Computed values

GaAl3P2As2 in R3m (on the lattice of GaAl3P2Sb2) was studied in HSE06 hybrid DFT, where its theoretical minimum direct band gap equals 1.603 eV.

Li3MoO3F3 in R3 was studied in DFT-LDA, where its theoretical minimum direct band gap equals 4.375 eV.

FeRu3Ga12 in Amm2, #38 (+3.6% equibiaxial strain in (001)) was studied in HISS, where its theoretical minimum direct band gap equals 1.224 eV, its strain-induced change in total energy equals 32.77 meV/atom and its average in-plane stress (tensile positive) equals 8.200 GPa.

NaCaInF6 in P3 was studied in MS2, where its theoretical minimum direct band gap equals 5.172 eV.

Within DFT-LDA, K2Li2TiSe4 in C222 is found to have a theoretical minimum direct band gap of 1.512 eV.

Within DFT-LDA, InAl3Sb4 in Pmm2 is found to have a theoretical minimum direct band gap of 0.724 eV.

Within r2SCAN meta-GGA, KN3 in R-3m, #166 ([1-100], [11-20] shear strain component = +6.75%) is found to have a theoretical minimum direct band gap of 4.867 eV.

CdGa2Se2Te2 in C2, #5 was studied in r²SCANh, where its theoretical minimum direct band gap equals 2.066 eV.

Ga2AlBP4 in R3m, #160 was studied in HSE12s, where its theoretical minimum direct band gap equals 1.656 eV.

B2NP in R3m (+1.5% biaxial strain in the (0001) plane, other dimensions held) was studied in HSE06 hybrid DFT, where its theoretical minimum direct band gap equals 2.244 eV, its strain-induced change in total energy equals 6.806 meV/atom and its average in-plane stress (tensile positive) equals 8.143 GPa.

Na2LaBiTeS3 in Pm (+1% uniaxial strain along [001], other dimensions held) was studied in DFT (PBEsol), where its theoretical minimum direct band gap equals 1.993 eV.

N in C2/c, #15 was studied in HISS, where its theoretical minimum direct band gap equals 10.88 eV. Measurements on N2 (Pa-3) find an optical gap of 8.5 eV (film, 6 K, VUV absorption).

ZnCdO2 in I-42d, #122 (under 12 GPa pressure) was studied in GW (G0W0@r²SCAN), where its theoretical minimum direct band gap equals 1.215 eV.

Within DD-r²SCANH, Cd2HgZnS4 in P-4m2, #115 is found to have a theoretical minimum direct band gap of 2.098 eV.

Within DSH, InAlPAs in R3m, #160 (-1% equibiaxial strain in (0001)) is found to have a theoretical minimum direct band gap of 2.170 eV.

MgHg2Zn3O6 in P3m1, #156 was studied in HSE06 hybrid DFT, where its theoretical minimum direct band gap equals 0.839 eV and its hole effective mass (harmonic mean over directions) equals 0.936 m0.

LiNbTe2 in P63/mmc, #194 was studied in HSE06 hybrid DFT, where its theoretical minimum direct band gap equals 1.295 eV.

Cu2SiS3 in Cmc21, #36 (+0.75% equibiaxial strain in (010)) was studied in HSE06 hybrid DFT, where its theoretical minimum direct band gap equals 2.619 eV. Measurements on unstrained Cu2SiS3 (Cc) find a band gap of 2.56 eV (powder).

Within HSEsol, Zn3S2Se in Cmc21, #36 is found to have a theoretical minimum direct band gap of 2.958 eV.

Cu2GeSe2Te in Imm2, #44 was studied in HSE06 hybrid DFT (remark: doubtful), where its theoretical minimum direct band gap equals 0.573 eV.

WMo3Te8 in Imm2, #44 (+3% biaxial strain parallel to (010), zero out-of-plane strain) was studied in HSE06 hybrid DFT, where its theoretical minimum direct band gap equals 1.077 eV.

Within HLE16, AgZnAsO4 in I-4, #82 is found to have a theoretical minimum direct band gap of 3.792 eV.

Zn4Mg2Se4TeS in Cm, #8 was studied in rMS-RPBEl, where its theoretical minimum direct band gap equals 1.248 eV.

Within LDA+SOC, Kr in P63/mmc, #194 (under 1 GPa pressure) is found to have a theoretical minimum direct band gap of 6.535 eV. When Kr (solid, Fm-3m) at ambient pressure is measured, the band gap is 11.7 eV (20 K, optical absorption).